DFT (r2SCAN) gives LiPbTiH6 (F-43m) (+2% biaxial strain in the (001) plane) a computed energy gap of 0.0 eV.

B3LYP gives monoclinic MgMnOS (Cm, No. 8) (+3.6% uniaxial deformation along [100]) a net spin moment of 0.0 Bohr magnetons per atom.

DFT (r2SCAN) predicts that cubic RbKMg2F6 (Fm-3m, No. 225) has a D_calc of 3.691 g/cm³, a mean nearest-neighbour (NN) spacing of 2.172 angstrom, a unit-cell parameter a of 8.025 angstrom and an average distance from the Mg site to its 6 nearest neighbors of 2.006 angstrom.

DFT-LDA gives hcp metallic silver (P63/mmc, No. 194) a bulk modulus B of 135 GPa. As measured, Ag (Fm-3m) has a bulk modulus of 103.6 GPa (single crystal, from (C11+2C12)/3, ultrasonic).

PET-OMat-S (machine-learned potential) predicts that NaH2AlCO5 (Imma) (-1% uniaxial strain along [001]) has an energy difference ΔE with respect to the unstrained lattice of 0.219 meV atom⁻¹ and a stress along the uniaxial loading direction (positive for tension) of -0.703 GPa.

PET-OMat-S (machine-learned potential) gives monoclinic MnFe2Pt3 (P2/m, No. 10) (remark: without LO-TO splitting) a highest-frequency Γ mode without LO–TO splitting of 237 cm-1.

DFT-LDA gives monoclinic Zr6C5 (C2/m, No. 12) a computed energy gap of 0.0 eV.

PET-OMat-S (machine-learned potential) gives hexagonal AgIn (P-6m2, No. 187) (under biaxial strain of +4.5% in the (0001) plane, other dimensions fixed) (remark: without LO-TO splitting) a highest-frequency Γ mode without LO–TO splitting of 118 cm-1.

DFT (PBE) predicts that cubic stannic sulfide (Fd-3m, No. 227) (+1.6% strain along [111], no Poisson relaxation) has an electron effective mass of 0.41 m_e.

LAK predicts that orthorhombic IrNiSi2 (Pmn21, No. 31) has an electronic DOS in a window of about ±0.2 eV centered on the Fermi energy of 0.149 states/eV per atom.

PBEsol+D3 gives zinc-blende indium monophosphide (F-43m, No. 216) a Poisson's ratio (Voigt–Reuss–Hill average) of 0.301, an empirically estimated Vickers hardness of 4.654 GPa, a polycrystalline P-wave velocity of 4.757 km/s, a polycrystalline transverse sound velocity of 2.537 km/s and a Debye temperature from elastic constants of 287.5 K. Experiment gives InP (F-43m) a Poisson's ratio of 0.369 (zincblende, single crystal, 300 K, stress and transverse strain within {111} plane, from measured elastic constants, ultrasonic wave velocities), a microindentation hardness of 540 kgf/mm², a longitudinal speed of sound of 5.13 km/s (zincblende, 300 K), a transverse speed of sound of 3.1 km/s and a Debye temperature of 321 K (zincblende, 0 K).

DFT (r2SCAN) gives LaIrGe (I41md) (+1.6% uniaxial strain along [001]) a volume of 23 A^3/atom.

PBEsol+D3(BJ) gives a sheet of AlSe (-0.75% uniaxial strain along a shortest lattice vector) an ionization potential (IP) of 5.1 eV.

DFT (PBEsol) gives HfZrO4 (Pmmn) a unit-cell parameter a of 3.569 angstrom, a lattice parameter b of 3.569 angstrom, a length of lattice vector c of 10.31 angstrom, a D_calc of 8.440 g/cm³, a mean nearest-neighbour (NN) spacing of 2.067 angstrom and a closest interatomic contact involving zirconium of 2.072 angstrom.

DFT (PBE) predicts that orthorhombic MgHgZnTe3 (C222, No. 21) (remark: doubtful: it includes the strain energy of another functional's geometry) has an energy relative to the Imm2 ordering of 0.522 meV atom⁻¹.

DFT (PBEsol) gives α′-Ag3In (Pm-3m) a Fermi velocity averaged over the Fermi surface of 12.21 10⁵ m/s, a free-carrier plasma energy averaged over all directions of 8.438 eV and a product of resistivity and electron mean free path, averaged over directions of 9.076 10⁻¹⁶ Ω m².

DFT (PBEsol) gives MoAg (Cmmm) (+1.6% biaxial strain in the (001) plane) a unit-cell parameter a of 3.780 angstrom, a lattice parameter b of 3.804 angstrom, a length of lattice vector c of 4.428 angstrom, a D_calc of 10.63 g/cm³, a mean nearest-neighbour (NN) spacing of 2.681 angstrom and a min. Ag–1NN distance of 2.681 angstrom.

WC gives CdZn5O6 (P3m1) (at 8 GPa) a volume of 12 A^3/atom.

PBE+D3(BJ) gives hexagonal MoCrS4 (P-6m2, No. 187) ((0001)-plane biaxial strain: +2.4%) a volume of 17 A^3/atom.

PBE+D3(BJ) predicts that hexagonal NbReSe4 (P-6m2, No. 187) has a D_calc of 8.198 g/cm³, a mean nearest-neighbour (NN) spacing of 2.550 angstrom, a unit-cell parameter a of 3.375 angstrom, a length of lattice vector c of 12.22 angstrom and an average distance from the Nb site to its 6 nearest neighbors of 2.581 angstrom.

TPSS gives tetragonal Ba2HfPbO6 (P4/mmm, No. 123) (remark: doubtful: it includes the strain energy of another functional's geometry) a heat of formation of -2.6 eV atom⁻¹.

DFT (PBE) predicts that cubic hafnium(IV) silicate (F-43m, No. 216) ((111)-plane biaxial strain: +1%) has a volume of 24 A^3/atom. Measurements on unstrained HfSiO4 (I41/amd) find a volume of 10.73 Å³/atom (diffraction).

DFT-LDA predicts that bcc Fe (Im-3m) has an electronic DOS in a window of about ±0.2 eV centered on the Fermi energy of 0.904 states/eV per atom, a Fermi velocity averaged over the Fermi surface of 4.212 10⁵ m/s, a spin polarisation of the electronic states near the Fermi level of 45.49 % and a maximum atom-resolved spin moment of 2.202 μB. Measurements on it find an ordered moment of 2.2 μB (for Fe, neutron scattering).

DFT (PBE) predicts that monoclinic SnSiO4 (C2, No. 5) ((100)-plane biaxial strain: -1.5%) has a longest center-to-vertex distance in the Si coordination polyhedron of 1.643 angstrom and a lattice strain perpendicular to the (100) planes of 0.409 %.

DFT (PBEsol) predicts that a 2D sheet of SnGeBi4Te8 has a unit-cell parameter a of 4.325 angstrom, a lattice parameter b of 7.513 angstrom, a mean nearest-neighbour (NN) spacing of 3.021 angstrom, a vertical distance between the top and bottom atoms of 11.07 angstrom, a min. Te–1NN distance of 2.990 angstrom and a longest center-to-vertex distance in the Te coordination polyhedron of 3.274 angstrom.

PET-MAD-S 1.6 (machine-learned potential) gives HfNbP2 (P-3m1) (P-3m1 order with 10% unlike pairs) a volume of 17 A^3/atom.

DFT (PBE) gives MnFe2Ni3 (P2/m) (+3% biaxial strain in the (001) plane, other dimensions held) an electronic DOS in a window of about ±0.2 eV centered on the Fermi energy of 0.709 states/eV per atom, a spin polarisation of the electronic states near the Fermi level of -43.47 %, a maximum atom-resolved spin moment of 3.392 μB and a direction-averaged in-plane stress σ_ip (positive for tension) of 10.33 GPa.

DFT (PBEsol) gives NiV2O6 (P-1) (+2% uniaxial strain along [001]) a net spin moment of 0.2 Bohr magnetons per atom.

r2SCAN+D3(BJ) gives wurtzite AlP (P63mc) a hole effective mass m_h* harmonically averaged over directions of 0.457 m_e.

DFT-LDA gives a 2D sheet of HfZrVSe6 a net spin moment of 0.2 Bohr magnetons per atom.

MACE-MPA-0 (machine-learned potential) gives CdZnSn2O6 (R3) a bulk modulus B of 129 GPa.

DFT-LDA gives FeCoB2 (Pmc21) a heat of formation of -0.5 eV atom⁻¹.